* CsNpPuO6 (C2/m): r2SCAN average volume per atom 19.0 Å³ per atom
* TaV5Cr6 (Cmmm): r2SCAN average volume per atom 13.2 Å³ per atom
* Mn3FeB4 (Pm): r2SCAN average volume per atom 8.3 Å³ per atom
* Sc2Mo4In3C3 (C2/c): r2SCAN average volume per atom 15.5 Å³ per atom
* Sr8PtBi5 (I-4): r2SCAN+rVV10 average volume per atom 35.5 Å³ per atom
* Mg3Rh2Pt (Cmmm): r2SCAN average volume per atom 14.9 Å³ per atom
* LiBaPmSe3 (P21/m): r2SCAN+rVV10 average volume per atom 28.5 Å³ per atom
* VMo2 (C2/m): r2SCAN average volume per atom 14.8 Å³ per atom
* La2Co3IrSi4 (P-4m2): r2SCAN average volume per atom 16.6 Å³ per atom
* Y2Ag2In3 (C2/m): r2SCAN average volume per atom 23.4 Å³ per atom
* C2H6P2S6 (P21/c): r2SCAN+rVV10 average volume per atom 15.7 Å³ per atom
* Ba2LuInS5 (Cmc21): r2SCAN+rVV10 average volume per atom 26.1 Å³ per atom
* La4ZnSe3 (I4/mmm): r2SCAN+rVV10 average volume per atom 28.6 Å³ per atom
* Cs2Sr2BiSb (P4mm): r2SCAN+rVV10 average volume per atom 48.1 Å³ per atom
* C6H6ClN (Pnma): r2SCAN+rVV10 average volume per atom 9.7 Å³ per atom; vs lab value: volume 10.21 Å³/atom (120 K, diffraction)
* K2MgGeSe4 (I-42m): r2SCAN+rVV10 average volume per atom 26.4 Å³ per atom
* ScCoGa (P-62m): r2SCAN average volume per atom 15.4 Å³ per atom
* Ba2VO2F5 (P-1): r2SCAN average volume per atom 16.0 Å³ per atom
* ZrTiRh2Sb2 (Pm): r2SCAN average volume per atom 19.9 Å³ per atom
* Ta2Nb5Ir (I4/mmm): r2SCAN average volume per atom 17.4 Å³ per atom
* FrTaTeO6 (P312): r2SCAN average volume per atom 18.8 Å³ per atom
* Sr2PdIn3 (P63/mmc): r2SCAN average volume per atom 26.1 Å³ per atom
* MgRhGa2 (Cmcm): r2SCAN average volume per atom 15.8 Å³ per atom
* K2Nb3O5Cl7 (C2/c): r2SCAN average volume per atom 22.6 Å³ per atom
* RbCuCo2Br8 (P-3): r2SCAN+U+rVV10 average volume per atom 27.7 Å³ per atom
* Rb3HClF (P21/m): r2SCAN+rVV10 average volume per atom 28.1 Å³ per atom
* La2YNi (Pnma): r2SCAN average volume per atom 29.4 Å³ per atom
* La4NiGe2 (P21/m): r2SCAN average volume per atom 28.2 Å³ per atom
* Zr3Ir2Pd (Cmmm): r2SCAN average volume per atom 18.0 Å³ per atom
* Sr3Ga9Al2 (Immm): r2SCAN average volume per atom 21.0 Å³ per atom
* TaFe2Ni9 (P4/mmm): r2SCAN average volume per atom 11.2 Å³ per atom
* Ca2CrF6 (P42/mnm): r2SCAN+U average volume per atom 14.7 Å³ per atom